Simulation summary

Q: What does PBE give for orthorhombic Cu2GeSe3 (space group Imm2)?
A: The volume is 22.4 Å³ per atom.
When Cu2GeSe3 (Cc) is measured, the volume is 21.48 Å³/atom (293 K, diffraction).

Q: What does r²SCAN give for GaBNSb (space group Pmn21)?
A: The volume is 14.8 Å³ per atom.

Q: What does LDA give for Ag₂As₂S₃SeTe₂ (space group Cm)?
A: The volume is 22.6 Å³ per atom.

Q: What does r²SCAN give for AlMoSi (space group P3₂12)?
A: The volume is 14.2 Å³ per atom.

Q: What does MACE-MPA-0+D3(BJ) (machine-learned potential) give for Sc8InGaAl2N12 (space group P-1)?
A: The volume is 10.7 Å³ per atom.

Q: What does PBE+D3(BJ) give for In₄S₃Te₃ (space group Cm)?
A: The volume is 26.9 Å³ per atom.

Q: What does MACE-MPA-0 (machine-learned potential) give for HfO₈TiV₂ (space group P2)?
A: The volume is 12.3 Å³ per atom.

Q: What does PET-OMAD-S (machine-learned potential) give for wurtzite indium arsenide (space group P6₃mc)?
A: The volume is 28.3 Å³ per atom.
In the lab, InAs (F-43m) shows a volume of 27.79 Å³/atom (diffraction).

Task: estimate the r²SCAN result for rock-salt tin monosulfide (space group Fm-3m).
Answer: volume 24.5 Å³ per atom
In the lab, SnS (Fm-3m) shows a volume of 24.39 Å³/atom (diffraction).

Q: What does SevenNet-0 (machine-learned potential) give for monoclinic cesium hydrogen sulfate?
A: The volume is 17.5 Å³ per atom.
Measurements on it find a volume of 16.34 Å³/atom (diffraction).

Task: estimate the PET-MAD-S 1.6 (machine-learned potential) result for cesium hexafluorosilicate (Cs₂SiF₆) (space group Fm-3m).
Answer: volume 19.5 Å³ per atom
In experiments on Cs2SiF6 (Fm-3m), the volume is 19.52 Å³/atom (diffraction).

Q: What does MACE-MPA-0 (machine-learned potential) give for I₂NbSe₁₆Ta₃ (space group F222)?
A: The volume is 28.9 Å³ per atom.